First-principles data

We ran r²SCAN+rVV10 with HSE06 band edges on rhombohedral Al2O3(0001) with a CaMg2N2(0001) overlayer and found that its ΔEv (CaMg2N2 relative to Al2O3) is 4.41 eV and its ΔEc (CaMg2N2 relative to Al2O3) is -0.478 eV.
We ran r²SCAN+rVV10 on Al(111) on top of BaMg2P2(10-11), lattice match 2 and found that its shortest film–substrate distance is 2.39 Å and its interface dipole potential is 1.39 eV.
We ran r2SCAN on MgWRh2 [I4/mmm] and found that its D_calc is 11.69 g/cm3, its cohesive energy (E_coh) is 5.32 eV per atom and its electronic density of states at the Fermi level N(EF) is 0.582 per eV per atom.
When CsO(013) on top of LiCl(100), lattice match 2 is calculated with r²SCAN+rVV10, the interfacial work of separation is 0.0985 J/m^2, the shortest film–substrate distance is 3.38 Å and the interface dipole potential is -0.130 eV.
When RbLuSe2(10-14) on top of CuGaS2(110) is calculated with r²SCAN+rVV10, the interfacial work of separation is 0.487 J/m^2, the shortest film–substrate distance is 2.41 Å and the interface dipole potential is -0.763 eV.
When L12 Cu3Au [#221] is calculated with r2SCAN, the bulk modulus B0 is 161 GPa. As measured, it has a bulk modulus of 152 GPa.
When Ta5N6(0001) on top of SrS(100) is calculated with r²SCAN+rVV10, the shortest film–substrate distance is 2.44 Å and the interface dipole potential is 2.00 eV.
When Mo3Ge(100) on a polar orthorhombic ZrO2(100) substrate is calculated with r²SCAN+rVV10 with HSE06 band edges (remark: this method failed a lab check: a barrier's change between two metals on one substrate), the n-type Schottky barrier height is 1.52 eV and the p-type Schottky barrier height is 3.98 eV.
We ran r²SCAN+rVV10 with HSE06 band edges on CaCd2As2(0001) with a K2Te(111) overlayer and found that its ΔEv (K2Te relative to CaCd2As2) is -1.69 eV and its ΔEc (K2Te relative to CaCd2As2) is 0.189 eV.
We ran r²SCAN with HSE06 band edges on Si(100) contacted by CoSi2, with Ge segregated at the interface (remark: this method failed a lab check: a barrier's change on adding atoms) and found that its n-type Schottky barrier height is 0.607 eV and its p-type Schottky barrier height is 0.512 eV.
We ran r²SCAN+rVV10 on Ag(100) on top of Mg3Sb2(10-11) and found that its shortest film–substrate distance is 2.56 Å and its interface dipole potential is 1.00 eV.
When Ta2N(10-10) on top of cubic C(110) is calculated with r²SCAN+rVV10, the shortest film–substrate distance is 2.05 Å.